Computed values

Crystal  Symmetry  Case  Theory  Calculated band-gap energy [eV]  expt.
Cd2 Cu4 Ge1 S8 Si1  Pm, no. 6  -  HSE06  2.0  -
C2 Ge2 Mo1 Ta3  P3m1, no. 156  -  HSE06  0.0  -
D022 WNi3  -  at 5 GPa  HSE06  0.0  -
Cd5 Se2 Te4 Zn1  P3m1, no. 156  -  r2SCAN0  2.1  -
BiSbAs2  R3m  +0.5% uniaxial strain along [1-100]  HSE06+D3(BJ)  0.0  -
calcium silver copper sulfide (Ca2AgCuS4)  C2/m, no. 12  -  HSE06  0.7  -
Cl5 Cs2 Ge1 I1  I4mm, no. 107  +0.75% biaxial strain in the (110) plane  BEEF-vdW  1.1  -
Ti2InGa intermetallic  P4/mmm, no. 123  on the lattice of Ti2InAl  rVV10  0.0  -
Br6 Cd1 Si1  R-3, no. 148  -  GW (G₀W₀@r2SCAN)  2.9  -
platinum nitride (PtN2)  Pa-3, no. 205  -  rSCAN  1.8  -
Al6 Cu1 Ge1 La2  P4mm, no. 99  -  HSE06  0.0  -
Al2 As1 P1  P-4m2, no. 115  -2.4% uniaxial strain along [001]  HSE06  1.9  -
barium thallium tantalum oxide (Ba2TlTaO6)  Fm-3m, no. 225  -  LDA  2.5  -
NbCu2Al3 intermetallic  P4/mmm, no. 123  -  HSE06  0.0  -
RbRaF6  Pm-3  -  HSE06  0.0  -
magnesium zinc selenide (Mg4ZnSe5)  R3m, no. 160  -1.5% uniaxial strain along [1-100]  HISS  3.4  -
Cu3In4 intermetallic  R-3m, no. 166  -  LDA  0.0  -
ZrPdSn intermetallic  P6_3mc, no. 186  -  HSE06  0.0  -
scandium niobium oxide (ScNbO4)  I4_1/a, no. 88  on the lattice of LuNbO4  HSE06  5.0  unstrained ScNbO4 (monoclinic wolframite-type, P2/c): band gap 4.8 eV (powder, UV-vis diffuse reflectance)
rhodium copper arsenide (RhCuAs)  F-43m, no. 216  -  HSEsol+SOC  0.0  -
As3 Bi2 P3 S12  Pm, no. 6  -  HSE06+D3(BJ)  1.3  -
As1 Ca3 Cl1 Mg1 Se2  Immm, no. 71  -  HSE06  2.2  -
ZrHfPt  P4/nmm  -  HSE06  0.0  -
Cs1 H2 I4 K1  I422, no. 97  at 2 GPa  DD-RSH-CAM  5.7  -
Cl1 I1 S1  P1, no. 1  -  GW (G₀W₀@HSE06)  3.3  -
sodium chloride (NaCl2)  I4/mmm, no. 139  -  HSE06  4.2  -
Au1 Cl1 Cs1 I2 Rb3  Pm, no. 6  -  HSE06  4.0  -
full-Heusler NbFe2Al  -  -  r²SCAN  0.6  -
Mg2ZrS3O  Cm  -  HSE12s  3.1  -
Y2ZnGa intermetallic  Immm, no. 71  -  HSE06  0.0  -
CuPtAl2 intermetallic  Cmmm, no. 65  -  HSE06  0.0  -
As1 S3 Sn1  R-3, no. 148  -  PBEsol  0.8  -